Compound	Space group	Case	Theory	Remark	Result	measured
rhombohedral cesium iodate	No. 160	-	PET-OMat-S (machine-learned potential)	-	volume 21.9 Å³/atom	volume 20.37 Å³/atom (296 K, diffraction)
Ge7S2SeTe4	R3m	-	PBEsol	-	theoretical smallest direct gap 0.376 eV	-
rhombohedral Br2CaZn	No. 166	-	PET-OMAD-S (machine-learned potential)	-	energy of formation -1.28 eV/atom	-
trigonal Al3BP3Sb	No. 156	-	HSE06	-	lowest optical phonon at the zone centre (negative if imaginary) 56.48 cm⁻¹	-
tetragonal CaIr2PbSi	No. 107	-	PBEsol	-	bulk modulus 103 GPa	-
cubic NiSiTa	No. 216	biaxially strained by +1% in the (001) plane	MACE-MPA-0 (machine-learned potential)	-	energy relative to the unstrained cell 3.060 meV/atom; mean in-plane stress, positive in tension 3.242 GPa	-
monoclinic HfO4Zn2	No. 12	(010) biaxial strain, ε∥ = +1%, ε⊥ = 0	HSE06+BSE	-	refractive index at 589 nm with excitons 2.055	-
CaZnOSe	P63mc	on the lattice of CaZnOS	r2SCAN	without LO-TO splitting	top optical phonon 644 cm-1	-
monoclinic Al3InN6Sc2	No. 6	-	evGW0@r2SCAN	-	theoretical band gap 3.00 eV	-
SrSc2O4	C2/m	-	vdW-DF-C09	-	volume 13.9 Å³/atom	-
trigonal C2Nb3Ti	No. 156	-	HSE06	-	density of states within about 0.2 eV of the Fermi level 0.504 states/eV per atom	-
Sr3Ga3Ge2SbO14	P321	+1.5% biaxial strain in the (0001) plane	GW (G₀W₀@r2SCAN)	-	theoretical band gap 5.49 eV	-
tetragonal NiRhTi2	No. 123	-	PBEsol	without LO-TO splitting	top optical phonon 304 cm-1	-
rhombohedral Cd3Mg2S5	No. 160	-	PBEsol	-	static permittivity 8.3	-
ScCuAg	I4mm	-	PBEsol	-	density of states within about 0.2 eV of the Fermi level 0.387 states/eV per atom; mean Fermi velocity 5.062 10⁵ m/s; shear modulus (Hill average) 44.75 GPa; Young's modulus (Hill average) 118.2 GPa; elastic constant C11 134.4 GPa; elastic constant C12 103.2 GPa	-
hexagonal NaRbS4Sc2	No. 187	-	RPA@r2SCAN	-	energy of formation -2.08 eV/atom	-